Simulation summary

Within PBEsol, HfTiRu2O8 in P2/m (ε_[100] = -1.2%, uniaxial) (remark: doubtful: the average over energy may be far from the value at the Fermi level itself, and can even change the other way) is found to have a density of states N(E) averaged over approximately EF ± 0.4 eV of 0.644 states/eV per atom.
Al4AsP3 in P-43m was studied in LDA, where its harmonic mean of the directional hole effective masses equals 0.313 m_0, its isotropic shear modulus μ (Hill approximation) equals 45.65 GPa, its aggregate Young's modulus Y (VRH) equals 116.5 GPa, its C11 equals 127.6 GPa and its C12 equals 65.98 GPa.
Within r²SCAN, SnGe in R-3m (+2% biaxial strain in the (0001) plane) is found to have a density of states N(E) averaged over approximately EF ± 0.2 eV of 0.149 states/eV per atom, an energy relative to the unstrained structure of 6.705 meV per atom and a mean in-plane normal stress in the tension-positive convention of 1.923 GPa.
TiSn3S4Te4 in C2/m was studied in r²SCAN, where its minimum first-shell distance around S equals 2.442 angstrom and its d_max from S to its first coordination shell equals 2.646 angstrom.
Ba2BiTaO6 in I4/m was studied in PBE, where its density equals 7.778 g cm⁻³, its mean nearest-neighbor separation equals 2.208 angstrom, its unit-cell parameter a equals 6.092 angstrom, its c equals 8.749 angstrom and its average Ba-site bond length (8 nearest neighbors) equals 2.932 angstrom.
AlIn3Sb4 in Cm was studied in LDA (remark: doubtful: the gap is so narrow that the bands may be crossed or inverted), where its calculated minimum direct band gap equals 0.127 eV.
IrSTe in Cm was studied in PBEsol, where its density equals 9.714 g cm⁻³, its mean nearest-neighbor separation equals 2.449 angstrom, its unit-cell parameter a equals 18.69 angstrom, its lattice parameter b equals 3.807 angstrom, its c equals 5.077 angstrom and its angle between the a and c axes of the conventional cell equals 92.22 deg.
antifluorite Rb2Te in Fm-3m was studied in r2SCAN+rVV10, where its calculated energy gap equals 2.21 eV. When Rb2Te (phase not stated) is measured, the band gap is 3.3 eV.
Bi3InS3Se3 in R3m (biaxially strained by -1% in the (001) plane) was studied in r2SCAN+D4, where its calculated minimum direct band gap equals 0.827 eV.
Sn2Si3Ge5 in R3m (-0.75% uniaxial strain along [0001]) was studied in GFN1-xTB (tight binding), where its atomic volume equals 24.8 Å3/atom.
Within PBEsol, Hf2ZrVN4 in Pmm2 (remark: doubtful) is found to have a density of states N(E) averaged over approximately EF ± 0.2 eV of 0.462 states/eV per atom.
Within PBEsol, CsRbSnI6 in P4_2/mmc is found to have a ΔEf of -1.10 eV per atom.
Within PBE, PbTi2HfS6 in P4/mmm (remark: doubtful) is found to have a density of states N(E) averaged over approximately EF ± 0.2 eV of 0.609 states/eV per atom.
silica in Ima2 was studied in WC, where its atomic volume equals 17.3 Å3/atom. Experimentally, SiO2 (P3221) has a volume of 12.55 Å³/atom (diffraction).
Within PBEsol, Pb7S5Te2 in C2/m (remark: doubtful: the gap is so narrow that the bands may be inverted) is found to have a conduction-band effective mass of 0.12 m_0.
Within PBE, gadolinium scandate in Pnma (ε_[100] = +3%, uniaxial) (remark: doubtful) is found to have a conduction-band effective mass of 4.36 m_0.
lithium bismuthate in R-3c (at the lattice parameters of LiNbO3) was studied in HSE06+D3(BJ), where its calculated minimum direct band gap equals 2.565 eV. In experiments on unstrained LiBiO3 (Pccn), the optical gap is 1.7 eV (diffuse reflectance).
MgCd3Zn2O6 in Cm was studied in PBE+D3(BJ), where its harmonic mean of the directional hole effective masses equals 0.301 m_0.
C7Si5 in C2 was studied in PBEsol (remark: without LO-TO splitting), where its highest phonon wavenumber at q = 0 (without LO–TO splitting) equals 961 cm⁻¹.
Within PBEsol, YIn2N3 in C2/c (biaxially strained by -1.5% in the (001) plane) is found to have an energy relative to the unstrained structure of 7.077 meV per atom and a mean in-plane normal stress in the tension-positive convention of -5.699 GPa.
W3O8 in Cmmm was studied in CHGNet 0.3.0 (machine-learned potential), where its atomic volume equals 12.2 Å3/atom.
Si5C4Ge in R3m (at a pressure of 4 GPa) was studied in PET-OMat-S (machine-learned potential), where its atomic volume equals 12.2 Å3/atom.
Sr2Fe2GeO7 in P21 was studied in PBE+U, where its ΔEf equals -2.42 eV per atom.
Ru2GeSi in P4/mmm (biaxially strained by +1% in the (110) plane) was studied in PBEsol, where its atomic volume equals 13.1 Å3/atom.